Simulation summary

Task: estimate the PBE+D3(BJ) result for Al2AsPO8 (P222) (-2.4% biaxial strain in the (100) plane).
Answer: unit cell dimension a 4.810 angstrom, b-axis lattice constant 4.931 angstrom, lattice parameter c 7.065 angstrom, density 2.853 g/cm^3, average nearest-neighbor distance ⟨dNN⟩ 1.679 angstrom and minimum first-shell distance around P 1.571 angstrom

Task: estimate the PET-OMat-S (machine-learned potential) result for HfSiC2 (R3m).
Answer: arithmetic mean of the Voigt and Reuss shear moduli 54.11 GPa, E_VRH 145.8 GPa, C11 272.7 GPa, C12 87.65 GPa, C13 94.73 GPa and C33 343.0 GPa

Task: estimate the PBEsol result for VSnGe2 (Pmm2).
Answer: electronic density of states near the Fermi level (within about 0.2 eV) 0.605 states/eV per atom

Q: What does MACE-MPA-0 (machine-learned potential) give for BiSe (P63mc) (remark: doubtful: it includes the strain energy of another functional's geometry)?
A: The ΔHf is -0.03 eV atom⁻¹.
In experiments on BiSe (P-3m1), the formation enthalpy is -48.1 kJ/mol (298.15 K, direct synthesis calorimetry).

Task: estimate the PBE result for PtPdF6 (R-3).
Answer: density 5.986 g/cm^3, average nearest-neighbor distance ⟨dNN⟩ 2.011 angstrom, unit cell dimension a 5.264 angstrom, lattice parameter c 14.41 angstrom and average distance from the Pd site to its 6 nearest neighbors 2.134 angstrom
In experiments on it, a = 5.038, c = 14.316 Å (single crystal, X-ray diffraction).

Q: What does r2SCAN give for calcite-type NaNO3 (at 4 GPa) (remark: doubtful)?
A: The mh* (harmonic average over directions) is 6.399 mₑ.

Q: What does PBE+U give for Li12EuZn (Fm-3c)?
A: The unit cell dimension a is 13.50 angstrom.

Task: estimate the revPBE result for Au7Nb (Im-3m) (cell parameters taken from FeAu7).
Answer: electronic density of states near the Fermi level (within about 0.2 eV) 1.422 states/eV per atom

Q: What does PBEsol give for PtPdF8 (C2) (+0.5% uniaxial strain along [100]) (remark: doubtful)?
A: The mh* (harmonic average over directions) is 3.316 mₑ.

Q: What does r2SCAN give for CaSrAsI (Pmm2)?
A: The longest Ca bond length in the first coordination shell is 2.793 angstrom.

Task: estimate the GFN1-xTB (tight binding) result for Co3NiSi8 (C2/m) (+2% uniaxial strain along [100]).
Answer: atomic volume 14.0 Å3/atom

Q: What does RPBE give for WTa2C3 (Immm) (remark: doubtful: it includes the strain energy of another functional's geometry)?
A: The ΔHf is -0.33 eV atom⁻¹.